Calculated properties

* zirconium monosilicide [No. 65]: LDA average DOS within approximately ±0.2 eV of the Fermi level 0.453 states/eV per atom, Fermi velocity averaged over the Fermi surface 4.923 10⁵ m/s
* boron phosphide [No. 194]: rev-vdW-DF2 volume 16.0 Å3/atom [experimental value: BP (F-43m): volume = 11.68 Å³/atom (diffraction)]
* VAlO3 [R32], +0.5% biaxial strain in the (0001) plane: MACE-MPA-0 (machine-learned potential) E_strain 0.586 meV per atom, direction-averaged in-plane stress σ_ip (positive for tension) 1.950 GPa
* Ti4VCN4 [No. 71], biaxial ε_∥ = -1.6%, (001) plane: GGA-PBEsol volume 9.0 Å3/atom